First-principles data

Calculations on a neutral missing Te atom (site 1 of 3) in triclinic Sb4SeTe5 (P-1) (30-atom supercell, elemental reference states) with r2SCAN+D3(BJ) yield a formation energy of 1.50 eV.

Calculations on orthorhombic AlBN2 (Pmc21) with DFT-PBEsol yield a lattice constant a of 2.818 Å, a lattice constant b of 5.023 Å and a lattice constant c of 4.559 Å.

With DFT-PBEsol, we obtain for cubic Fe3InC (iron indium carbide) (Pm-3m) a calculated band gap of 0.00 eV.

With PBE+rVV10L, we obtain for tetragonal Mo8MnCoPt2Ni4 (I4/mmm) (remark: doubtful: it includes the strain energy of another functional's geometry) an energy of mixing from Mo4CoPtNi2 and Mo4MnPtNi2 in the P4/mmm structure of -2.903 meV/atom.

With DFT-PBE, we obtain for B substituting for C (next to 4 V and 2 W) in WVC2 (Pmm2) (25% B) a lattice constant a of 2.820 Å, a lattice constant b of 2.893 Å, a lattice constant c of 5.009 Å, a mean distance from the doped site to its 6 nearest neighbours of 2.191 Å and a change in volume per atom of 2.525 %.

Calculations on the (001) face of tetragonal Mg2ZnO3 (magnesium zinc oxide) (I4/mmm) (19.0 Å thick) with MACE-MPA-0 (machine-learned potential) yield a surface energy of 0.70 J/m².

Calculations on the (11-20) face of wurtzite aluminum nitride (P63mc) (4.7 Å thick) with r2SCAN+D4 yield a calculated band gap of 2.59 eV. Measurements on bulk AlN (2H, P63mc) find a band gap of 6.2 eV (direct).

Calculations on the (001) face of orthorhombic zinc monoarsenide (Pbca) (11.5 Å thick) with SCAN (remark: doubtful: it includes the strain energy of another functional's geometry) yield a surface energy of 0.50 J/m².

Calculations on the (0001) surface of Cu3Sn (P63/mmc) (4.3 Å film) with r2SCAN+D3(BJ) yield a work function of 4.43 eV.

Calculations on a nanosheet of alpha-germanium selenide (Pnma) (number of layers: 1) with HSE06@PBE yield a calculated smallest direct gap of 1.617 eV. As measured, GeSe (Pnma) has a smallest direct gap of 1.52 eV (nanostructure, 4 layers, diffuse reflectance).

Calculations on the (100) face of alpha-LiFeO2-type lithium indium oxide (10.8 Å thick) with DFT-r2SCAN yield an ionization potential of 5.63 eV.

Calculations on a neutral Se vacancy in Cd3SeTe2 (C2) (24-atom cell) with DFT-PBE (remark: doubtful: the average over energy may be far from the value at the Fermi level itself, and can even change the other way) yield a density of states within about 0.4 eV of the Fermi level of 0.014 states/eV per atom.

Calculations on cubic antiperovskite lithium oxychloride with DFT-r2SCAN yield a lattice constant a of 3.839 Å. When it is measured, a = 3.91 Å (antiperovskite).

With DFT-PBE, we obtain for the (100) face of monoclinic intermetallic FeCo2Ni2 (C2/m) (7.1 Å thick) a density of states within about 0.2 eV of the Fermi level of 1.155 states/eV per atom, a spin polarisation near the Fermi level of -72.18 % and a largest spin moment on one atom of 2.747 μB.

With DFT-HSE06, we obtain for the (010) surface of Na3In2CoO6 (C2/m) (4.7 Å film) an ionization potential of 5.38 eV.

Calculations on FeB-type hafnium monosilicide with DFT-PBEsol yield a volume of 16.8 Å³ per atom. Measurements on HfSi (Pnma) find a volume of 16.97 Å³/atom (diffraction).

With vdW-DF-C09, we obtain for the (001) surface of GeSiO4 (P2/c) (9.3 Å film) (remark: doubtful: it includes the strain energy of another functional's geometry) a surface energy of 1.98 J/m².

Calculations on the (110) face of rock-salt lead telluride (11.4 Å thick) with DFT-r2SCAN yield an electron affinity of 4.18 eV. When PbTe (cubic, Fm-3m) is measured, the electron affinity is 4.6 eV (298 K).

Calculations on a neutral missing O atom (site 3 of 3) in rhombohedral indium(III) oxide (R3m) (cell size N_atoms = 35) with SCAN yield a calculated widest gap near the Fermi level of 0.613 eV and a calculated gap between filled and empty levels of 0.000 eV. As measured, undoped In2O3 (Ia-3) has a band gap of 2.6 eV.

Calculations on the (110) face of cubic aluminum arsenide (16.2 Å thick) with HSE06@PBE yield a calculated band gap of 1.68 eV. When bulk AlAs (zinc blende, F-43m) is measured, the band gap is 2.15 eV (300 K, indirect).

Calculations on neutral antisite S on the Se sublattice (next to 2 Ge and 1 Sn) in monoclinic SnGeSSe (Pm) (32-atom supercell, elemental reference states) with vdW-DF2 (remark: doubtful: it includes the strain energy of another functional's geometry) yield a formation energy of -0.54 eV.

Calculations on a sheet of orthorhombic GeS (Pnma) (2 layers) with rev-vdW-DF2 yield an electron affinity of 3.68 eV. As measured, GeS (Pnma) has an electron affinity of 4.11 eV (photoemission ionisation energy minus band gap).

With r2SCAN+D3(BJ), we obtain for a neutral missing C atom (site 1 of 3) in trigonal ZrTa5C6 (zirconium tantalum carbide) (P-3m1) (cell size N_atoms = 48) a density of states within about 0.4 eV of the Fermi level of 0.278 states/eV per atom.

With DFT-PBE, we obtain for the (11-20) face of trigonal SnGe2SeTe2 (P3m1) (6.3 Å thick) an ionization potential of 4.57 eV.